First-principles data

- Ge2In3O14Sr3Ta in P321: r2SCAN (remark: doubtful) hole effective mass (harmonic mean over directions) 4.536 mₑ
- intermetallic Fe3Co4 in R3: r2SCAN density of states N(E) averaged over approximately E_F ± 0.2 eV 0.765 states/eV per atom, spin polarization around the Fermi energy -65.95 %, largest local spin magnetic moment μ_spin 2.895 μB
- infinite-layer CaCuO2: r2SCAN density of states N(E) averaged over approximately E_F ± 0.2 eV 0.173 states/eV per atom, average Fermi velocity 6.797 10⁵ m/s
- WMoRu5Ag in Amm2: r2SCAN+rVV10 calculated band gap 0.0 eV
- C14H14N4O6 in P-1, +2.4% axial strain along [010] at fixed cross-section: r2SCAN+D3(BJ) strain energy E_s 0.989 meV/atom, axial stress under uniaxial loading (tensile positive) 1.479 GPa
- intermetallic W5Mo in P4/mmm: EAM (force field) average volume per atom 16 A^3/atom
- YAuZn2Ge (yttrium gold zinc germanide) in I4mm: HSE06 (remark: without LO-TO splitting) ω_max(Γ) 230 1/cm
- intermetallic Mg2Ag3Cd3 in P-6m2: PBEsol (remark: without LO-TO splitting) ω_max(Γ) 246 1/cm
- diaboleite (Cl2CuH4O4Pb2): r2SCAN lattice constant a 5.871 Å, unit-cell parameter c 5.512 Å, density 5.392 g/cm^3, mean nearest-neighbor separation 1.506 Å [measured: a = 5.84, c = 5.47 Å (diaboleite, single crystal, Weissenberg and Laue X-ray), density 5.42 g/cm³ (diaboleite, single crystal, microbalance)]
- KAlSe2 (potassium aluminum selenide) in I-42d, at a pressure of 8 GPa: GW (G₀W₀@r2SCAN) calculated direct band gap 4.496 eV
- SSn4Te9Zr in Cm: rVV10 average volume per atom 33 A^3/atom
- AlO8RbSe2 in P-3m1, at a pressure of 4 GPa: optB88-vdW electron band mass 0.51 mₑ
- CoPd2 in Immm, +2.25% biaxial strain in the (001) plane: r2SCAN density of states N(E) averaged over approximately E_F ± 0.2 eV 0.612 states/eV per atom, average Fermi velocity 4.938 10⁵ m/s, spin polarization around the Fermi energy -59.16 %, largest local spin magnetic moment μ_spin 2.270 μB, strain energy E_s 11.59 meV/atom, average of the two in-plane principal stresses (tension taken as positive) 5.870 GPa
- Si2S3Se in Fmm2, at 12 GPa: rVV10 density of states N(E) averaged over approximately E_F ± 0.2 eV 0.405 states/eV per atom
- PbCrF4 in C2/m: r2SCAN average volume per atom 16 A^3/atom
- SO2 in Aea2, at 1.5 GPa: r2SCAN calculated band gap 2.9 eV
- Hf3AuN (hafnium gold nitride) in Pm-3m, under biaxial strain of +2% in the (110) plane: OFR2 average volume per atom 17 A^3/atom
- rock-salt NY, under biaxial strain of -0.5% in the (111) plane: WC average volume per atom 14 A^3/atom [measured: unstrained NY (Fm-3m): volume 14.50 Å³/atom (diffraction)]
- C10H10Br6IN2P in C2/m: r2SCAN+D4 (remark: doubtful) hole effective mass (harmonic mean over directions) 1.405 mₑ
- CuIn5S4Se4 in P-42m: r2SCAN VRH shear modulus G 18.49 GPa, VRH Young's modulus 47.38 GPa, elastic stiffness constant C11 51.06 GPa, elastic stiffness constant C12 32.92 GPa, elastic stiffness constant C13 27.10 GPa
- Sn3STe2 in Cm: r2SCAN (remark: doubtful) electron band mass 0.15 mₑ
- Fe2Co3Al in P-3m1: MACE-MPA-0 (machine-learned potential) lowest zone-center optical phonon frequency (negative if imaginary) 108.7 1/cm
- intermetallic MoPt2 in Immm: optB88-vdW calculated band gap 0.0 eV
- intermetallic CrRuIr2 in P4/mmm: PBEsol density of states N(E) averaged over approximately E_F ± 0.2 eV 0.860 states/eV per atom, average Fermi velocity 5.134 10⁵ m/s, spin polarization around the Fermi energy 26.95 %, VRH shear modulus G 224.1 GPa, VRH Young's modulus 550.8 GPa, elastic stiffness constant C11 545.7 GPa
- Lu2S3 (lutetium sulfide) in Pnma, +2% axial strain along [001] at fixed cross-section: HSEsol calculated band gap 1.5 eV [measured: unstrained Lu2S3 (R-3c): band gap 3.44 eV (295 K, optical absorption edge)]
- SiCl4 in I-43m: RS-DDH calculated band gap 9.8 eV
- LiYbAu2P2 (lithium ytterbium gold phosphide) in P-3m1: r2SCAN average volume per atom 19 A^3/atom
- Mo3MnSn2C2 (molybdenum manganese tin carbide) in P3m1: PBEsol formation energy -0.1 eV per atom
- Zr2AuGa3 in R-3m, +2.4% biaxial strain in the (11-20) plane: r2SCAN (remark: doubtful) strain energy E_s 15.39 meV/atom
- AgCuMgSe4Si in I-4: r2SCAN hole effective mass (harmonic mean over directions) 0.426 mₑ, 50th-percentile optical transition energy 5.385 eV
- C5H4F2OS2 in C2/c, under biaxial strain of +1.5% in the (100) plane: rVV10 (remark: doubtful) hole effective mass (harmonic mean over directions) 3.217 mₑ
- intermetallic Fe3Al4 in C2/m: r2SCAN density of states N(E) averaged over approximately E_F ± 0.4 eV 0.490 states/eV per atom, largest local spin magnetic moment μ_spin 2.343 μB